First-principles data

HSE06 hybrid DFT gives Ir₄Sb₄SeS₃ (space group No. 146) a calculated energy band gap of 2.12 eV.
HSE06 hybrid DFT gives the (11-20) Mn₂ZnC surface (space group No. 160) (7.0 Å thick film) a calculated energy band gap of 0.00 eV.
rVV10 predicts that a freestanding sheet of silicon phosphide (space group No. 166) (3 monolayers) has a calculated energy band gap of 0.92 eV. Experiment gives bulk SiP (Cmc21) a band gap of 1.71 eV.
HSE06+D3(BJ) gives a freestanding sheet of NbNiTe₅ (space group No. 63) (2 monolayers) a calculated energy band gap of 0.00 eV.
TM predicts that the (010) surface of K2AgAuS2 (space group C2/m) (9.5 Å film) has a calculated energy band gap of 2.06 eV.
DFT (PBEsol) gives GaAl₃AsSb₃ (space group No. 156) a calculated energy band gap of 0.00 eV.
DFT-LDA gives the (010) surface of In4GaPAs4 (space group Cm) (8.4 Å film) a calculated energy band gap of 0.89 eV.
HSE06 hybrid DFT predicts that the (100) Ta₂CoSi₂ surface (space group No. 12) (4.2 Å thick film) has a calculated energy band gap of 0.00 eV.
HSE06 hybrid DFT predicts that the (001) Fe₅Ni₆Ge surface (space group No. 71) (5.2 Å thick film) has a calculated energy band gap of 0.00 eV.
HSE06 hybrid DFT predicts that hexagonal magnesium diboride has a calculated energy band gap of 0.00 eV. As measured, it has a band gap of 0 eV (a metal, no gap).
HISS gives the (110) surface of V3SiC (space group Cmcm) (5.8 Å film) a calculated energy band gap of 0.00 eV.
HSE06 hybrid DFT gives the (101) surface of Cu2ZnCl4 (space group I-42m) (14.2 Å film) a calculated energy band gap of 3.38 eV.
HSE06 hybrid DFT predicts that Hf₂ZrSnS₈ (space group No. 12) has a calculated energy band gap of 0.73 eV.
AM05 gives the (10-10) Sr₂Ni₃ surface (space group No. 164) (14.0 Å thick film) a calculated energy band gap of 0.00 eV.
DFT-LDA predicts that a freestanding sheet of PbGeI₄ (space group No. 12) (4 monolayers) has a calculated energy band gap of 2.00 eV.
DFT (PBEsol) gives the (10-10) Cd₆SSe₅ surface (space group No. 157) (6.4 Å thick film) a calculated energy band gap of 1.81 eV.